Calculated properties

Task: estimate the PBEsol result for In₂Ga₂N₃As (#160).
Answer: formation energy -0.08 eV per atom

Task: estimate the r2SCAN result for La₂Au₃Al₄Ge (#115).
Answer: formation energy -0.79 eV per atom

Task: estimate the r2SCAN result for Pt5InGe (P4/mmm).
Answer: formation energy -0.45 eV per atom

Q: What does r2SCAN+SOC give for Hf₇P₃ (#186) (remark: doubtful: it includes the strain energy of another functional's geometry)?
A: The formation energy is -0.91 eV per atom.

Q: What does SCAN+rVV10 give for PtAuPb₂ (#51)?
A: The formation energy is -0.13 eV per atom.

Q: What does PBEsol give for Ag2InSbSe4 (Cccm)?
A: The formation energy is -0.25 eV per atom.

Q: What does PET-MAD-S 1.6 (machine-learned potential) give for eta-AuSn4 (Ccce) (started as Ccce)?
A: The formation energy is 0.03 eV per atom.
When AuSn4 (Aea2) is measured, the formation enthalpy is -39.5 kJ/mol, or -0.0819 eV per atom (by solution calorimetry).

Q: What does PBEsol give for ordered Mg₀.₂₅Hg₀.₅Zn₀.₂₅Se (#160)?
A: The formation energy is -0.54 eV per atom.

Task: estimate the HSE06 result for Tl2PdHg2Cl8 (C2/m) (remark: doubtful: it includes the strain energy of another functional's geometry).
Answer: formation energy -0.85 eV per atom

Q: What does r2SCAN+rVV10 give for ordered TaPtAl₀.₅In₀.₅ (#115)?
A: The formation energy is -0.61 eV per atom.

Task: estimate the HSE06 result for Al₂TaC₂ (#15).
Answer: formation energy 0.00 eV per atom

Q: What does OFR2 give for Hf₃Sn (#223)?
A: The formation energy is -0.24 eV per atom.

Q: What does PBEsol give for ZrTiO4 (R-3m)?
A: The formation energy is -3.17 eV per atom.
When ZrTiO4 (Pbcn) is measured, the formation enthalpy is -2024.1 kJ/mol (298 K).

Task: estimate the PET-OMat-S (machine-learned potential) result for SrPtAs₂ (#63).
Answer: formation energy -0.82 eV per atom

Task: estimate the MACE-MPA-0 (machine-learned potential) result for CaZnSSe (#186).
Answer: formation energy -1.26 eV per atom

Task: estimate the vdW-DF-C09 result for HfMgTi₂Sb₂ (#107).
Answer: formation energy -0.39 eV per atom

Q: What does SevenNet-l3i5 (machine-learned potential) give for NbMo₂Te₆ (#12) (remark: doubtful: it includes the strain energy of another functional's geometry)?
A: The formation energy is -0.29 eV per atom.

Q: What does LDA give for Sn5S6Te4 (P3m1) (remark: doubtful: it includes the strain energy of another functional's geometry)?
A: The formation energy is -0.27 eV per atom.

Q: What does PBEsol give for Fe₃Pt₁₂Al (#123) (remark: not the ground state)?
A: The formation energy is -0.30 eV per atom.

Task: estimate the MS2 result for ZnTaVO₆ (#8) (remark: doubtful: it includes the strain energy of another functional's geometry).
Answer: formation energy -2.24 eV per atom

Q: What does MS-B86bl give for Ba₄BiTe₂Br (#139)?
A: The formation energy is -1.71 eV per atom.

Q: What does LDA give for TiNb₃O₈ (#164) (remark: doubtful)?
A: The formation energy is -2.79 eV per atom.

Task: estimate the r2SCAN+D3(BJ) result for YInSe3 (R3m).
Answer: formation energy -1.43 eV per atom

Q: What does PBEsol give for TiPt₃Ag₂ (#65)?
A: The formation energy is -0.42 eV per atom.

Q: What does r2SCAN give for In₆GaAs₇ (#146)?
A: The formation energy is -0.40 eV per atom.

Task: estimate the LDA result for La₂Sc₄Sb₂S (#8) (remark: doubtful: it includes the strain energy of another functional's geometry).
Answer: formation energy -0.95 eV per atom

Task: estimate the MACE-MPA-0 (machine-learned potential) result for CsKCuBrCl₆ (#131).
Answer: formation energy -1.12 eV per atom

Q: What does HSE06 give for VGe (#198)?
A: The formation energy is -0.31 eV per atom.

Q: What does MACE-MPA-0 (machine-learned potential) give for Co₄Pd₃Ru (#71)?
A: The formation energy is 0.16 eV per atom.

Task: estimate the HSE06 result for SrPb₅Te₆ (#12) (remark: doubtful: it includes the strain energy of another functional's geometry).
Answer: formation energy -0.71 eV per atom

Q: What does PBEsol give for SrIn2 (P6/mmm)?
A: The formation energy is -0.44 eV per atom.

Task: estimate the r2SCAN result for HfZr₄MoSi₄ (#83).
Answer: formation energy -0.88 eV per atom